Simulation summary

formula	space group	system	experimental value	functional	calculated minimum direct band gap [eV]
h-BN	No. 194	at 6 GPa	BN (hexagonal (h-BN), P63/mmc): smallest direct gap = 6.4 eV (film, 300 K, photocurrent spectroscopy)	PBE0	5.042
TaBiCa2O6	No. 87	at 5 GPa	-	HSE06@PBE	3.652